Simulation summary

chromium(II) fluoride in P21/c; vdW-DF2; mean atomic volume: 14.1 Å³ per atom; vs observed: volume 12.96 Å³/atom (diffraction)